- Rh2Co4Ni [No. 44], -1.6% biaxial strain in the (100) plane: GGA-PBE magnetic moment per atom 1.11 μB per atom
- K2Co2O3 [P21/c]: PBE+U magnetic moment per atom 0.00 μB per atom
- CsAgVF6 [Imma]: PBE+U magnetic moment per atom 0.11 μB per atom
- TiZn2 [P63/mmc]: revPBE magnetic moment per atom 0.42 μB per atom
- TiMoN2 [No. 156]: AM05 magnetic moment per atom 0.00 μB per atom
- chromium difluoride [No. 14]: r²SCAN0 magnetic moment per atom 1.33 μB per atom
- AgCo3 [No. 221], on the lattice of RhCo3: r²SCAN magnetic moment per atom 1.42 μB per atom
- MnZnSe2 [No. 12], +2% biaxial strain in the (001) plane, other dimensions held: GGA-PBEsol magnetic moment per atom 0.00 μB per atom
- Ni2Cu2N [No. 123], +0.8% uniaxial strain along [110]: GGA-PBEsol magnetic moment per atom 0.06 μB per atom
- Ba2Mn3O5 [No. 12]: PBE+U magnetic moment per atom 0.00 μB per atom
- KBa2Fe3O6 [No. 69]: PBE+U magnetic moment per atom 0.00 μB per atom
- Ni2GeO4 [Fd-3m], +1.5% biaxial strain in the (001) plane, other dimensions held: r²SCAN magnetic moment per atom 0.57 μB per atom
- GdSeS [No. 129], +2.25% shear strain between [100] and [001]: GGA-PBE magnetic moment per atom 2.30 μB per atom
- MnFe2Co2 [No. 69], +1.5% biaxial strain in the (001) plane: GGA-PBE magnetic moment per atom 2.11 μB per atom
- Ba2RuSnO6 [No. 123]: r²SCAN magnetic moment per atom 0.21 μB per atom
- CsCl-type VFe: r²SCAN (remark: doubtful) magnetic moment per atom 0.34 μB per atom [experimental value: saturation moment per atom = 0.41 μB (saturation magnetisation)]
- NaLiMn2Te4 [Pm]: GGA-PBE magnetic moment per atom 1.01 μB per atom
- MnZn3 [No. 221], on the lattice of MnNi3: WC magnetic moment per atom 0.34 μB per atom
- ZrCoSb [No. 216], on the lattice of ZrCoBi: GGA-PBE magnetic moment per atom 0.00 μB per atom
- NaCoF4 [No. 65], -0.5% biaxial strain in the (001) plane: GGA-PBEsol magnetic moment per atom 0.67 μB per atom
- manganese metagermanate [No. 161], -1.2% biaxial strain in the (0001) plane: LDA magnetic moment per atom 0.00 μB per atom
- CoSBr [No. 59]: r²SCAN magnetic moment per atom 0.00 μB per atom
- spinel zinc thiochromite [No. 227], -1% uniaxial strain along [001]: r²SCAN magnetic moment per atom 0.86 μB per atom [experimental value: unstrained ZnCr2S4 (Fd-3m): saturation moment per atom = 0.8571 μB (single crystal, in a saturating field, 1.5 K, pulsed-field magnetisation)]
- WVTe4, two-dimensional structure, on the lattice of WMoTe4: HSEsol magnetic moment per atom 0.17 μB per atom